Simulation summary

With r²SCAN+U, we obtain for Ni2WO6 [P3] a largest atom-resolved magnetic moment of 1.71 Bohr magnetons, a saturation magnetization of 0.00 T and a lowest energy among non-FM spin configurations, referenced to FM of -10 meV per magnetic atom. With r²SCAN, we obtain for L12 MnNi3 [Pm-3m] an energy of antiparallel relative to parallel spins with identical cell and atomic positions of 117.2 meV per magnetic atom, a change in the magnetic energy difference (antiparallel minus parallel) per 1% volume increase of 0.43 meV per magnetic atom, a relative volume difference between parallel and antiparallel spin alignments (parallel minus antiparallel) of 0.33 % and a FM/AFM ratio of local magnetic moment magnitudes of 1.42. Calculations on MnTi2Te4 [P-3m1] with r²SCAN+rVV10 yield a cell volume per atom of 25.4 Å3/atom. With r²SCAN+U, we obtain for the (001) facet of K3Cu2O5 [Cmmm] a surface energy σ of 0.32 J/m2. Calculations on HfNbSi2 [Pmma] with r²SCAN yield a cell volume per atom of 16.1 Å3/atom. With r²SCAN, we obtain for YMgZrN3 [Cmcm] a heat of formation of -1.29 eV per atom. Calculations on rock-salt GdN with r²SCAN yield a largest atom-resolved magnetic moment of 6.93 Bohr magnetons, a saturation magnetization of 2.65 T, a modulus of the electron spin polarization P(E_F) of 100 % and a lowest energy among non-FM spin configurations, referenced to FM of 10 meV per magnetic atom. Experiment gives GdN (Fm-3m) a saturation moment per atom of 3.3 μB (0 K). Experiment gives GdN (Fm-3m) an ordered moment of 7 μB (film, 79.4 nm, for Gd, SQUID saturation magnetisation). Calculations on Zr4CoPd4Sn4 [P-43m] with r²SCAN yield a net magnetic moment μ of 0.00 μ_B/atom. Calculations on V3Sn [Cmcm] with r²SCAN yield a heat of formation of -0.11 eV per atom. Experiment gives V3Sn (cubic, Pm-3n) a formation enthalpy of -66.9 kJ/mol (298 K). With r²SCAN, we obtain for RbHg2O2 [C2/m] a net magnetic moment μ of 0.00 μ_B/atom. With r²SCAN+U, we obtain for FeMoF6 [P2/c] a net magnetic moment μ of 0.00 μ_B/atom. Calculations on YCuSe2 [P3m1] with HSE yield a theoretical E_gap of 1.96 eV. Calculations on HfMo2Mn [Fm-3m] with r²SCAN yield a crystal density of 10.98 g cm⁻³, a signed distance to the hull of all other phases (positive above) of 334 meV per atom, a cohesive energy (E_coh) of 5.01 eV per atom and a density of states at the Fermi energy of 0.77 per eV per atom. With r²SCAN, we obtain for ScRuN [P3] a signed distance to the hull of all other phases (positive above) of 143 meV per atom, a cohesive energy (E_coh) of 6.35 eV per atom and a density of states at the Fermi energy of 0.37 per eV per atom. With r²SCAN, we obtain for the (110) facet of Mn2Ti7Nb2N9 [I4/mmm] a surface energy σ of 1.42 J/m2. Calculations on VCoAs [F-43m] with r²SCAN yield a largest atom-resolved magnetic moment of 1.28 Bohr magnetons, a saturation magnetization of 0.28 T and a modulus of the electron spin polarization P(E_F) of 100 %.